Crystal & Symmetry & System & experiment & Functional & Remark & Result \\
\hline
Ba3Zn7O10 & Pnnm & - & - & r2SCAN meta-GGA & - & bulk modulus B 68 GPa \\
Sc7SiS5 & Cmcm & - & - & r2SCAN meta-GGA & - & spectral width of the hyperbolic region 0.00 eV; C*ab 15; lightness in CIE L*a*b* colour space 71; color coordinate a* 7; CIE 1976 colour parameter b* 13; smallest principal plasma frequency ħω_p 1.94 eV \\
HfSn2S4 & Pnma & - & - & r²SCAN+rVV10 & - & bulk modulus B 36 GPa \\
CuTaWSe4 & Pmn2_1 & temperature: 600, bands: hse06, carriers: holes, doping: 19 & - & AMSET without the carriers' screening of phonons (r²SCAN's bands fitted to HSE06's, with spin-orbit coupling) & - & p-type carrier mobility at 600 K computed with AMSET 160 cm² V⁻¹ s⁻¹; second-best-axis μp at 600 K computed with AMSET 170 cm² V⁻¹ s⁻¹; Fröhlich scattering fraction for holes in the impurity-free crystal at 600 K 80 %; Fröhlich scattering rate for holes in the pristine material at 600 K 12.9 per ps; hole mobility at p = 10¹⁹ cm⁻³ and 600 K (AMSET) 95 cm² V⁻¹ s⁻¹; hole conductivity σp from AMSET (10¹⁹ holes/cm³, 600 K) 153 S/cm \\
Ba2Ti2O5 & P4/mmm & - & - & r2SCAN meta-GGA & - & second-highest principal plasma energy divided by the highest 1; solar absorption efficiency of a flat surface 69 %; daylight transmittance at a film thickness of 10 nm 78 %; −Re(ε)/Im(ε) at a wavelength of 633 nm 0.00; reflectance R at λ = 633 nm 13 %; difference in reflectivity between polarization directions at a wavelength of 633 nm 19 points \\
Ta6WMo5N8 & Pmm2 & - & - & r2SCAN meta-GGA & - & shear modulus 185 GPa; modulus of elasticity 468 GPa \\
MgNiO2 & Fd-3m & - & - & r²SCAN+U & - & mean atomic volume 9.2 A^3/atom \\
CdPdO3 & R-3 & - & - & r²SCAN+rVV10 & - & ΔEf -0.86 eV atom⁻¹ \\
BaNbO3 & P63/mmc & - & BaNbO3 (Pm-3m): volume = 13.18 Å³/atom (diffraction) & r2SCAN meta-GGA & - & mean atomic volume 14.2 A^3/atom \\
AgAuAs2Te2 & P2_1 & - & - & Boltzmann equation in r²SCAN+rVV10 & without scattering by electrons & ratio of κL in the most conductive direction to that in the least conductive at room temperature (Boltzmann transport, r²SCAN) 5.51; minimum over directions of the lattice thermal conductivity κl at room temperature from r2SCAN Boltzmann transport 0.34 W/(m·K); average lattice thermal conductivity at room temperature from the Boltzmann transport equation with r2SCAN 1.27 W/(m·K) \\
NaMoO2(BrO4) & P2_12_12 & - & - & DD-r²SCANH with spin-orbit coupling & - & energy by which the lowest direct gap exceeds the band gap with the DD-r2SCANH functional 0.10 eV \\
ordered In0.8Ga0.2N & P2_1 & - & - & r²SCAN+rVV10 & - & energy above the convex hull of competing phases 15 meV/atom \\